{"formula": "Ta₂NbAsB₂", "sg": "Amm2", "xc": "DFT-HSE06", "remark": "doubtful: this method may have relaxed the cell to another structure than the given one; without LO-TO splitting", "highest Γ-point phonon frequency [cm-1]": 593}
{"formula": "W2IrRu", "sg": "P4/mmm", "xc": "DFT-PBEsol", "remark": "without LO-TO splitting", "highest Γ-point phonon frequency [cm-1]": 220}
{"formula": "PbCdSn2Sb4", "sg": "I-4", "xc": "DFT (LDA)", "remark": "without LO-TO splitting", "highest Γ-point phonon frequency [cm-1]": 171}
{"formula": "MgCd₂S₃", "sg": "P3m1", "case": "(0001) plane strained biaxially by -3%, remaining dimensions unchanged", "xc": "DFT-r2SCAN", "remark": "without LO-TO splitting", "highest Γ-point phonon frequency [cm-1]": 406}
{"formula": "FrPtF₆", "sg": "R-3m", "case": "+2% equibiaxial strain in (0001)", "xc": "HSE03", "remark": "doubtful: the cell isn't fully relaxed; without LO-TO splitting", "highest Γ-point phonon frequency [cm-1]": 643}
{"formula": "CdZn₄Se₄Te", "sg": "Cm", "xc": "DFT-PBEsol", "remark": "without LO-TO splitting", "highest Γ-point phonon frequency [cm-1]": 220}
{"formula": "Ti10PbSi", "sg": "C2/m", "xc": "DFT-PBEsol", "remark": "doubtful: it relaxed to a cell whose proportions differ from the given one's by over 8%; without LO-TO splitting", "highest Γ-point phonon frequency [cm-1]": 291}
{"formula": "ZrCo₂P₂", "sg": "P-3m1", "case": "ε_[11-20] = +2%, uniaxial", "xc": "DFT-r2SCAN", "remark": "without LO-TO splitting", "highest Γ-point phonon frequency [cm-1]": 401}
{"formula": "Hf₂TiS₅Se", "sg": "Cm", "case": "under uniaxial strain of +4.5% in the [100] direction, other dimensions fixed", "xc": "HSE06+D3(BJ)", "remark": "without LO-TO splitting", "highest Γ-point phonon frequency [cm-1]": 355}
{"formula": "RuCuAl", "sg": "P4/nmm", "xc": "DFT-PBEsol", "remark": "without LO-TO splitting", "highest Γ-point phonon frequency [cm-1]": 331}
{"formula": "La₂Pd₃", "sg": "Immm", "xc": "DFT-PBEsol", "remark": "without LO-TO splitting", "highest Γ-point phonon frequency [cm-1]": 199}
{"formula": "AgSbF₆", "sg": "R-3", "xc": "PBEsol+D3(BJ)", "remark": "without LO-TO splitting", "highest Γ-point phonon frequency [cm-1]": 585}
{"formula": "HgMoF₆", "sg": "R-3m", "xc": "DFT-r2SCAN", "remark": "without LO-TO splitting", "highest Γ-point phonon frequency [cm-1]": 699}
{"formula": "ilmenite CdSnO₃", "sg": "R-3", "case": "under uniaxial strain of +1.5% in the [11-20] direction, other dimensions fixed", "xc": "DFT-r2SCAN", "remark": "without LO-TO splitting", "highest Γ-point phonon frequency [cm-1]": 610}
{"formula": "CsRbZnSe", "sg": "F-43m", "xc": "PET-OMat-S (machine-learned potential)", "remark": "without LO-TO splitting", "highest Γ-point phonon frequency [cm-1]": 79}
{"formula": "RuTe2", "sg": "Pa-3", "case": "at 3 GPa", "experimental value": "RuTe2 (Pa-3) at ambient pressure: highest zone-centre phonon 247 cm⁻¹ (single crystal, 80 K, far-infrared reflectance peak)", "xc": "DFT-r2SCAN", "remark": "without LO-TO splitting", "highest Γ-point phonon frequency [cm-1]": 239}
{"formula": "InAl₂GaN₂Sb₂", "sg": "Pm", "xc": "DFT-PBEsol", "remark": "without LO-TO splitting", "highest Γ-point phonon frequency [cm-1]": 733}
{"formula": "Li₇TaO₆", "sg": "R3", "xc": "DFT-PBEsol", "remark": "without LO-TO splitting", "highest Γ-point phonon frequency [cm-1]": 741}
{"formula": "CsNa2RhCl6", "sg": "R-3", "case": "at 2 GPa", "xc": "DFT-r2SCAN", "remark": "without LO-TO splitting", "highest Γ-point phonon frequency [cm-1]": 324}
{"formula": "Nb₃B₂", "sg": "P4/mbm", "xc": "HISS", "remark": "without LO-TO splitting", "highest Γ-point phonon frequency [cm-1]": 676}
{"formula": "NbRhPb", "sg": "F-43m", "xc": "DFT-r2SCAN", "remark": "without LO-TO splitting", "highest Γ-point phonon frequency [cm-1]": 206}
{"formula": "Ag3Au5", "sg": "Amm2", "xc": "MACE-MPA-0 (machine-learned potential)", "remark": "without LO-TO splitting", "highest Γ-point phonon frequency [cm-1]": 140}
{"formula": "PbSe₂", "sg": "I4/mcm", "case": "ε_[100] = +1.5%, uniaxial", "xc": "DFT (LDA)", "remark": "without LO-TO splitting", "highest Γ-point phonon frequency [cm-1]": 260}
{"formula": "zincblende SiGe", "sg": "F-43m", "case": "ε_[001] = +3.6%, uniaxial", "experimental value": "Si0.5Ge0.5 (diamond-type random alloy, Fd-3m): highest zone-centre phonon 490 cm⁻¹ (film, 300 K, Raman scattering)", "xc": "DFT (LDA)", "remark": "without LO-TO splitting", "highest Γ-point phonon frequency [cm-1]": 406}